DFT results

monoclinic Si5CGe4 (010) (space group Cm), 7.5 Å thick; DFT (LDA); electronic density of states near the Fermi level (within about 0.2 eV): 0.169 states/eV per atom
tetragonal W4Mo5 (space group I4/mmm); DFT-r2SCAN; electronic density of states near the Fermi level (within about 0.4 eV): 0.522 states/eV per atom
tetragonal ScTi3As2 (space group I4mm), neutral As on the Ti site (5-fold site), 30 atoms per supercell, pure elements as reference; SCAN (remark: doubtful: it includes the strain energy of another functional's geometry); formation enthalpy: 2.36 eV
monoclinic AgCrTiS4 (space group P2), Ti-site Ta (site 2 of 2), on 1 of 4 sublattice sites; PBEsol+DMFT; largest persistent d-electron local moment in the paramagnet: 3.035 μB; largest unscreened (instantaneous) d-shell local moment: 3.276 μB
Pt3Ni5GeSi3 (space group Pm), neutral Ge-on-Si antisite (next to 6 Ni and 3 Pt), 24-atom cell; DFT-r2SCAN; electronic density of states near the Fermi level (within about 0.4 eV): 0.229 states/eV per atom
CdO (space group Fm-3m), Te substituting for Cd, 6.25% Te; DFT-r2SCAN; a: 4.776 angstrom; mean dopant–neighbour distance over the 6 closest atoms: 2.250 angstrom; atomic volume change ΔΩ/Ω_0: 3.311 %
hexagonal Ti2Ge (10-10) (space group P-62m), 17.9 Å thick; DFT-HSE06 (remark: doubtful: it includes the strain energy of another functional's geometry); surface energy: 2.38 J m-2
Ni5GaSe2 (space group I4/mmm); DFT-HSE06; calculated E_gap: 0.00 eV
orthorhombic Mo8IrRuPt4Ni2 (space group Imm2); optPBE-vdW; volume: 15.0 Å^3/atom
monoclinic V11Fe (space group C2/m), neutral vacant vanadium site (site 4 of 5), calculated in a cell of 24 atoms; TASK; electronic density of states near the Fermi level (within about 0.4 eV): 1.270 states/eV per atom
tetragonal ZrPtPd2 (space group P4/mmm), Zr-site Na, on 1 of 8 sublattice sites; DFT-r2SCAN (remark: doubtful: the average over energy may be far from the value at the Fermi level itself, and can even change the other way); electronic density of states near the Fermi level (within about 0.4 eV): 0.306 states/eV per atom
monoclinic W2S2SeTe (space group Cm), 2D slab, 1L; MS-B86bl (remark: doubtful: it includes the strain energy of another functional's geometry); formation energy from the elements: -0.49 eV/atom
Ag2HgI4 (space group I-42m), (101) surface, 22.6 Å film; DFT-r2SCAN; calculated minimum direct band gap: 1.740 eV; vs experiment: Ag2HgI4 (I-4): band gap 2.45 eV (nanostructure, diffuse reflectance)
rhombohedral Rh2Co3 (space group R-3m); PBEsol+SOC; net magnetic moment μ: 1.25 μB/atom
monoclinic Ti8ZnSb2 (110) (space group C2/m), 7.8 Å thick; DFT (LDA); electronic density of states near the Fermi level (within about 0.2 eV): 1.424 states/eV per atom
MgYRh (space group Pnma), (001) surface, 12.7 Å film; DFT-HSE06; work function Φ: 3.07 eV
monoclinic Ba4PI5 (space group C2/m); DFT-PBEsol; formation energy from the elements: -1.80 eV/atom
monoclinic Si5C7 (space group Pm), neutral vacant Si site (site 4 of 5), 24-atom supercell, Si-rich conditions; WC (remark: doubtful: it includes the strain energy of another functional's geometry); formation enthalpy: 2.90 eV
monoclinic CsNaMgO2 (110) (space group C2/c), 10.0 Å thick; DFT-r2SCAN; electron affinity (EA): 0.47 eV
Y2SiMoO8 (space group C2), neutral Mo interstitial, 24-atom cell; PBEsol+DMFT; largest persistent d-electron local moment in the paramagnet: 0.960 μB; largest unscreened (instantaneous) d-shell local moment: 1.715 μB
Mg5Ag5Zn2 (space group C2/m), Sn substituting for Zn, 1 in 6; SevenNet-0 (machine-learned potential); energy of substitution: -0.12 eV
cubic TiFeCoGa (space group F-43m); MS-PBEl; electronic density of states near the Fermi level (within about 0.4 eV): 0.210 states/eV per atom
B2 cobalt monoaluminide (space group Pm-3m); HSEsol; electronic density of states near the Fermi level (within about 0.4 eV): 0.257 states/eV per atom
WAl, slab cut parallel to the (001) plane, around 12 Å thick, {100} surface in the parent cubic setting, substitutional Cu on the outermost Al sites; DFT-r2SCAN; work function Φ: 4.71 eV